First-principles data

Formula, Symmetry, System, Method, Result, experimental value
CeRu4P12, #204, spin polarisation off, r²SCAN, heat of formation -0.77 eV per atom, -
In2TeSe2, #160, -, r2SCAN+rVV10, conduction-band density of states effective mass 0.12 mₑ; minimum directional electron effective mass 0.126 mₑ; heaviest principal electron mass 0.127 mₑ; splitting between the lowest and next conduction bands at the conduction band minimum 1.94 eV; valence-band DOS effective mass 5.38 mₑ; effective hole mass mh* along the direction of smallest mass 0.962 mₑ, -
Li2C2, #71, -, r²SCAN, heat of formation -0.08 eV per atom, "formation enthalpy = -59.4 kJ/mol (give or take 0.022, at 298 K, from the heat of hydrolysis)"
Li3ZnNCl2, #160, -, HSE06, computed band gap 1.79 eV, -